Computed values

When hexagonal AlZr4N3(10-10) [P63/mmc, no. 194] is calculated with DFT-r2SCAN, the adsorption energy of whole H2 in r2SCAN is -0.24 eV.
When the (20-1) surface of Co2PdNb4S12 [C2/m] (no spin) is calculated with DFT-r2SCAN, the surface energy is 0.04 J/m².
When monoclinic AlMoO3(001) [P21/m, no. 11] is calculated with r2SCAN+U+rVV10, the ionization potential is 5.65 eV.
We ran DFT-r2SCAN on tetragonal Ba4Sn3O10(001) [I4/mmm, no. 139] and found that its ionization potential is 3.92 eV.
When cubic Th4GeAs3(100) [Pm-3m, no. 221] is calculated with DFT-r2SCAN, the adsorption energy of whole N2 in r2SCAN is -0.34 eV.
When monoclinic Ta2NbTe6 [Cm, no. 8] is calculated with r2SCAN+D4, the formation energy is -0.47 eV per atom.
We ran DFT-r2SCAN on orthorhombic Sc3IrSi3(001) [Pnma, no. 62] and found that its surface energy is 1.59 J/m².
When Cu2BeGeTe4 [I-4] is calculated with DFT-HSE06, the calculated least direct gap is 1.03 eV and the calculated band gap with spin-orbit coupling is 0.47 eV.
We ran RPBE on orthorhombic NbPdSi(210) [Pnma, no. 62] and found that its adsorption energy of H by RPBE is -0.43 eV, its adsorption energy of S by RPBE is -1.892 eV and its adsorption energy of H less that of S by RPBE is 1.46 eV.
We ran r2SCAN+rVV10 on tetragonal Rb2NaBiSe4 [I-42m, no. 121] and found that its volume is 31.6 Å³ per atom.
We ran DFT-r2SCAN on rhombohedral Ca4RuO6(11-20) [R-3c, no. 167] and found that its surface energy is 0.99 J/m².
We ran r2SCAN with the RPA's correction on a neutral S vacancy in NaLiS [P4/nmm] and found that its energy of a vacancy of the most electronegative element with the RPA's correction is 5.22 eV.
When pyrochlore Yb2Sn2O7 is calculated with DFT-r2SCAN, the calculated band gap is 0.76 eV.
We ran G0W0 with spin-orbit coupling on n = 3 Ruddlesden–Popper Sr4Ti3O10 and found that its calculated band gap is 3.68 eV. When Sr4Ti3O10 (I4/mmm) is measured, the band gap is 3.39 eV (film, 49.3 nm, in the basal plane, ellipsometry and reflectivity).
We ran DFT-r2SCAN on orthorhombic W5Re [Cmmm, no. 65] and found that its shear modulus is 163 GPa and its Young's modulus is 420 GPa.
When triclinic Cd3Mo(H2PO3)8·4H2O [P1, no. 1] is calculated with r2SCAN+rVV10, the shear modulus is 16 GPa and the Young's modulus is 41 GPa.